First-principles data

[HISS] InScLu [P4/nmm, no. 129]: theoretical band gap = 0.0 eV
[GGA-PBEsol] ordered Ga0.4Al0.6P [I-4m2, no. 119], on the lattice of Ga2Al3As5 (remark: without LO-TO splitting): top optical phonon = 420 cm⁻¹
[HSE] ZnHgRb2F6 [Fm-3m, no. 225]: theoretical smallest direct gap = 3.686 eV
[LDA] La3As2O [Immm, no. 71]: theoretical band gap = 0.0 eV
[vdW-DF3-opt2] Y3ScPt4 [P4/mmm] (remark: doubtful): density of states within about 0.2 eV of the Fermi level = 0.518 states/eV per atom
[r²SCAN] PbSnSi2O8 [Cmm2, no. 35]: theoretical smallest direct gap = 1.467 eV
[AM05] layered hexagonal MoMgN2, +2% uniaxial strain along [0001]: volume = 10 Å³ per atom [lab value: unstrained MoMgN2 (P63/mmc): volume = 9.68 Å³/atom (298 K, diffraction)]
[r²SCAN] Cd3BeSe2Te2 [C2, no. 5]: mean electron mass = 0.13 electron masses
[HISS] AlCoTi [I4mm, no. 107] (remark: without LO-TO splitting): top optical phonon = 385 cm⁻¹
[PET-OMat-S (machine-learned potential)] Al2Ga2N3P [P3m1, no. 156], at 5 GPa: volume = 13 Å³ per atom
[r²SCAN] AlYScN3 [P-3m1, no. 164], on the lattice of ScInAlN3: theoretical band gap = 0.5 eV
[r²SCAN] La2Br4ICl [Amm2, no. 38]: transverse speed of sound in a polycrystal = 1.417 km/s, elastic Debye temperature = 145.0 K
[B3LYP] strontium dioxide (SrO2) [Cmcm, no. 63]: theoretical band gap = 4.7 eV
[LDA] InPtCa2N [P4/mmm, no. 123]: density of states within about 0.2 eV of the Fermi level = 0.645 states/eV per atom
[r²SCAN] AlZn2SrSi [Imm2, no. 44], on the lattice of CaZn2AlSi: mean distance to the nearest neighbour = 2.621 Å, mean distance from the Sr site to its 16 nearest neighbours = 3.275 Å
[HSE06+BSE] Sr5MgS6 [C2/m], -2.4% uniaxial strain along [010]: refractive index at 589 nm with excitons = 2.379
[HISS] Mn2FeZn [P4/mmm] (remark: doubtful: it relaxed to a cell whose proportions differ from the given one's by over 8%): net moment = 2.7 μB per atom
[r²SCAN-L] AlPb2Ir3 [P4/mmm, no. 123]: volume = 18 Å³ per atom
[r²SCAN+rVV10] CdSnTe2 [P3m1, no. 156], -1.5% biaxial strain in the (0001) plane: strain normal to the (0001) plane = 1.419 %
[r²SCAN] HfYLa2 [Pmmm, no. 47]: volume = 31 Å³ per atom
[PET-OMAD-S (machine-learned potential)] B2 CuY: shear modulus (Hill average) = 33.67 GPa, Young's modulus (Hill average) = 87.45 GPa, elastic constant C11 = 111.9 GPa, elastic constant C12 = 52.62 GPa, elastic constant C44 = 36.68 GPa, highest zone-centre vibration of the computed cell = 167.6 cm⁻¹ [lab value: C11 = 113.4 GPa (300 K, experiment quoted from Morris et al. 2004), C12 = 48.4 GPa (300 K, experiment quoted from Morris et al. 2004), C44 = 32.3 GPa (300 K, experiment quoted from Morris et al. 2004)]
[r²SCAN] SrLaKF6 [P3, no. 143] (remark: doubtful): hole mass (harmonic mean over directions) = 2.241 m_e, shear modulus (Hill average) = 31.89 GPa, Young's modulus (Hill average) = 83.10 GPa, elastic constant C11 = 109.5 GPa, elastic constant C12 = 52.38 GPa
[SevenNet-l3i5 (machine-learned potential)] YGa2AlN4 [Pm]: lowest optical phonon at the zone centre (negative if imaginary) = 115.2 cm⁻¹
[GGA-PBEsol] Bi2Ag2RbCs3 [Pm, no. 6]: energy of formation = -0.3 eV per atom